Simulation summary

crystal  symmetry  case  method  remark  result  observed
LaScF6  Fm-3m  using the LaGaF6 cell parameters  DD-r2SCANH  -  theoretical smallest direct gap 12.90 eV  -
Cd2ZnSeSTe  Imm2  -  r2SCAN+rVV10  doubtful: it includes the strain energy of another functional's geometry  energy of mixing from Cd2ZnS2Te and Cd2ZnSe2Te in the I-4m2 structure 3.198 meV/atom  -
ordered AlTa0.5Nb0.5O4  Imm2  -  DFT-HSE06  -  energy of formation -2.94 eV per atom  -
Na2CaSnCl6  R3  -  DFT-PBEsol  -  theoretical band gap 3.69 eV  -
AgIn2Sn2  Fmm2  -  vdW-DF  -  density of states within about 0.4 eV of the Fermi level 0.493 states/eV per atom  -
RaSe  Fm-3m  using the RaTe cell parameters  DFT-HSE06  -  theoretical band gap 2.64 eV  -
RbKPtC2  P3m1  -  rSCAN  -  volume 24.9 Å³ per atom  -
Na2LaScTe4  P2/m  -  DFT-HSE06  -  theoretical band gap 1.73 eV  -
Ti3Co2Cu  P-3m1  -  EAM (force field)  without LO-TO splitting  top optical phonon 270 cm⁻¹  -
BeCd2Se3  P3m1  -  PET-OMat-S+D3(BJ) (machine-learned potential)  without LO-TO splitting  top optical phonon 542 cm⁻¹  -
MgCuSn  F-43m  -  DFT-PBEsol  -  volume 19.4 Å³ per atom  volume = 20.09 Å³/atom (diffraction)
Mg2ZnTe3  P6_3/mcm  -  PET-OMAD-S (machine-learned potential)  -  mean lattice thermal conductivity at 300 K 1.597 W/(m K); lattice thermal conductivity across the c axis at 300 K 1.584 W/(m K); lattice thermal conductivity along the c axis at 300 K 1.624 W/(m K); mean lattice thermal conductivity at 300 K with a single isotope of each element 1.617 W/(m K)  -
CsTaOBrCl3  P1  -  DFT-PBEsol  -  shear modulus (Hill average) 7.13 GPa; Young's modulus (Hill average) 17.16 GPa; Poisson's ratio (Hill average) 0.204; longitudinal speed of sound in a polycrystal 2.114 km/s; transverse speed of sound in a polycrystal 1.289 km/s  -
α-quartz SiO2  -  -  DD-PBE0  -  theoretical band gap 10.04 eV  band gap = 9.0 eV (quartz, approximate)
ordered Cs1.25K0.75S0.5Se0.5  Cm  under uniaxial strain of +1.2% in the [100] direction  DFT-PBEsol  -  volume 41.7 Å³ per atom  -
CuAlSSe  I2_12_12_1  -  Hartree-Fock  -  theoretical band gap 9.69 eV  -
Mo5PtAl2  P-4m2  -  r2SCAN+SOC  -  volume 15.2 Å³ per atom  -
Sr2MgSbAs  Cmc2_1  -  PET-OMat-S (machine-learned potential)  -  bulk modulus 36 GPa  -
Cu2FeBr4  I-42m  -  MACE-MPA-0 (machine-learned potential)  -  elastic Debye temperature 158.9 K  -
LiBaOH  P4/nmm  -  RPA@r2SCAN  -  energy of formation -1.68 eV per atom  -
Sr2CaO3  P-3m1  -  OFR2  -  theoretical band gap 3.37 eV  -
Cd4SnSe2Te3  R3m  -  PET-OMAD-S (machine-learned potential)  -  shear modulus (Hill average) 22.68 GPa; Young's modulus (Hill average) 59.85 GPa; elastic constant C11 84.93 GPa; elastic constant C12 37.44 GPa; elastic constant C13 43.71 GPa; elastic constant C33 77.07 GPa  -
NaCuInGaTe4  I-4  -  DFT-r2SCAN  -  hole mass (harmonic mean over directions) 0.260 m_e  -
Cd2Ni3Si  R-3m  -  HISS  -  theoretical band gap 0.00 eV  -